Calculated properties

r2SCAN gives Zn substituting for Al (site 5 of 5) in In2GaAl5As8 (Pm) (1 in 10) a length of lattice vector a of 7.047 Å, a length of lattice vector b of 4.086 Å, a cell parameter along the c axis of 13.59 Å, a mean distance between the dopant and its 4 nearest neighbours of 2.445 Å and a per-atom volume change ΔV/V0 of -0.181 %.
PBEsol predicts that Ag substituting for Cu in YScCu2O4 (P-3m1) (1 in 8) has a length of lattice vector a of 3.360 Å, a cell parameter along the c axis of 11.39 Å, a mean distance between the dopant and its 2 nearest neighbours of 2.004 Å and a per-atom volume change ΔV/V0 of 0.664 %.
PBEsol gives As substituting for Zn in ZnSiO3 (Ibam) (1 in 8) a length of lattice vector a of 9.431 Å, a length of lattice vector b of 10.52 Å, a cell parameter along the c axis of 5.430 Å, a mean distance between the dopant and its 4 nearest neighbours of 2.159 Å and a per-atom volume change ΔV/V0 of -4.066 %.
r2SCAN gives zirconium copper phosphide (Zr₄CuP) (No. 124) a length of lattice vector a of 6.497 Å and a cell parameter along the c axis of 5.359 Å.
r2SCAN predicts that In2ScPd3 (P4/mmm) has a length of lattice vector a of 3.328 Å, a cell parameter along the c axis of 9.572 Å, a ρ of 9.303 g/cc, a ⟨dNN⟩ of 2.833 Å and an average nearest-neighbor distance around Pd (CN = 8) of 2.843 Å.
r2SCAN gives Cl_Se in ordered PbS₀.₁₂₅Se₀.₃₇₅Te₀.₅ (No. 166) (1 in 6) a length of lattice vector a of 9.018 Å, a cell parameter along the c axis of 21.67 Å, a mean distance between the dopant and its 6 nearest neighbours of 3.179 Å and a per-atom volume change ΔV/V0 of 0.348 %.
r2SCAN gives Sn_Si in beta-molybdenum disilicide (2.78% Sn) a length of lattice vector a of 4.608 Å, a cell parameter along the c axis of 6.605 Å, a mean distance between the dopant and its 10 nearest neighbours of 2.701 Å and a per-atom volume change ΔV/V0 of 1.431 %.
r2SCAN gives the Mg-Sn compound Mg₂Sn₅ (No. 127) a length of lattice vector a of 10.44 Å and a cell parameter along the c axis of 3.259 Å.
r2SCAN gives Sn₅Ge₈C (No. 8) a length of lattice vector a of 7.178 Å, a length of lattice vector b of 4.144 Å and a cell parameter along the c axis of 23.89 Å.
r2SCAN gives Zn substituting for Al in Sr2CaPt7Al2 (C2/m) (1 in 6) a length of lattice vector a of 9.668 Å, a length of lattice vector b of 5.585 Å, a cell parameter along the c axis of 8.998 Å, a mean distance between the dopant and its 6 nearest neighbours of 2.527 Å and a per-atom volume change ΔV/V0 of -0.075 %.
r2SCAN predicts that BaHOCl (No. 62) has a length of lattice vector a of 7.386 Å, a length of lattice vector b of 4.747 Å and a cell parameter along the c axis of 8.241 Å. When it is measured, a = 7.381, b = 4.476 Å (295 K, neutron powder diffraction, on the paper's own axes).
rev-vdW-DF2 gives GeBi₂Sb₂Te₇ (No. 164) a length of lattice vector a of 4.350 Å and a cell parameter along the c axis of 23.67 Å.
r2SCAN+rVV10 predicts that Pd_As (6-fold site) in As₂Se₃ (arsenic triselenide) (No. 12) (1 in 12) has a length of lattice vector a of 13.50 Å, a length of lattice vector b of 3.733 Å, a cell parameter along the c axis of 9.471 Å, a mean distance between the dopant and its 6 nearest neighbours of 2.584 Å and a per-atom volume change ΔV/V0 of -1.715 %.
r2SCAN gives the Mo-Pt-Pd-Ni compound MoPtPdNi (No. 99) a length of lattice vector a of 2.722 Å, a cell parameter along the c axis of 7.544 Å, a ρ of 13.55 g/cc, a ⟨dNN⟩ of 2.617 Å and a shortest interatomic distance of 2.557 Å.
r2SCAN gives Hf₅ZrC₃N₃ (No. 38) a length of lattice vector a of 4.591 Å, a length of lattice vector b of 4.591 Å and a cell parameter along the c axis of 13.81 Å.
r2SCAN gives Si_Ga in TlSe-type In₀.₅Ga₀.₅Te (1 in 8) a length of lattice vector a of 8.624 Å, a cell parameter along the c axis of 6.696 Å, a mean distance between the dopant and its 4 nearest neighbours of 2.557 Å and a per-atom volume change ΔV/V0 of 0.537 %.